Simulation summary

Within PBEsol, rutile tin dioxide (P4_2/mnm) is found to have a V/N of 13 Å^3/atom. Experimentally, it has a volume of 11.92 Å³/atom (diffraction).
Sc4AlN5 (Immm) (under biaxial strain of +1.6% in the (010) plane) was studied in PBEsol, where its V/N equals 11 Å^3/atom.
Within EAM (force field), CoAg2Cu2 (R3m) is found to have a V/N of 14 Å^3/atom.
WTiSi2 (Pmm2) (+2% biaxial strain in the (001) plane) was studied in PBEsol, where its V/N equals 15 Å^3/atom.
ZrVWC2 (R3m) was studied in PBEsol, where its V/N equals 12 Å^3/atom.
Within EAM (force field), CuZr (Pm-3m) (-1% uniaxial strain parallel to [110]) is found to have a V/N of 17 Å^3/atom.
Within PBEsol, δ-tungsten mononitride (under biaxial strain of +2% in the (0001) plane) is found to have a V/N of 10 Å^3/atom. When unstrained WN (P-6m2) is measured, the volume is 10.23 Å³/atom (diffraction).
Within SevenNet-0 (machine-learned potential), ScAl2N3 (Cm) is found to have a V/N of 12 Å^3/atom.
Within r2SCAN, SiGeAs2O (P21) is found to have a V/N of 21 Å^3/atom.
Within r²SCAN+rVV10, Sn (Fm-3m) is found to have a V/N of 27 Å^3/atom. Experimentally, Sn (I41/amd) has a volume of 27.06 Å³/atom (298 K, diffraction).
Within PBEsol, MnFePtNi9 (P3m1) (under biaxial strain of -1.6% in the (0001) plane) is found to have a V/N of 11 Å^3/atom.
Cs3Sr (Pm-3m) was studied in LDA, where its V/N equals 78 Å^3/atom.
Within PBEsol, Al2B3N5 (R3m) is found to have a V/N of 8 Å^3/atom.
niobium monocarbide (NbC) (P6_3/mmc) was studied in optB88-vdW, where its V/N equals 13 Å^3/atom. In the lab, NbC (Fm-3m) shows a volume of 11.16 Å³/atom (diffraction).
Within GFN1-xTB (tight binding), InGa2AlP4 (Pm) (-2% uniaxial strain parallel to [001]) is found to have a V/N of 23 Å^3/atom.
CuAu-ordered Ga2SbAs (under biaxial strain of +0.8% in the (110) plane) was studied in LDA, where its V/N equals 25 Å^3/atom.
Within PBE, Al3P2As (P3m1) is found to have a V/N of 22 Å^3/atom.
Within PET-OMat-S (machine-learned potential), CoRhAl4 (R-3m) is found to have a V/N of 16 Å^3/atom.
tetragonal PbTiO3 (P4mm) was studied in LDA, where its V/N equals 12 Å^3/atom. As measured, PbTiO3 (P4mm) has a volume of 12.68 Å³/atom (298 K, diffraction).
SnSi7C8 (P3m1) was studied in GFN1-xTB (tight binding), where its V/N equals 12 Å^3/atom.
Within PBEsol, Ge2Sn2STe3 (Pmmm) is found to have a V/N of 27 Å^3/atom.
SnWO5 (I4mm) was studied in PBE, where its V/N equals 19 Å^3/atom.
marshite (copper iodide) (under biaxial strain of -1.5% in the (111) plane) was studied in PBEsol, where its V/N equals 26 Å^3/atom. As measured, unstrained CuI (F-43m) has a volume of 29.08 Å³/atom (diffraction).
Mg5In (P-62m) (+1.5% uniaxial strain parallel to [0001]) was studied in PET-MAD-S 1.6 (machine-learned potential), where its V/N equals 23 Å^3/atom.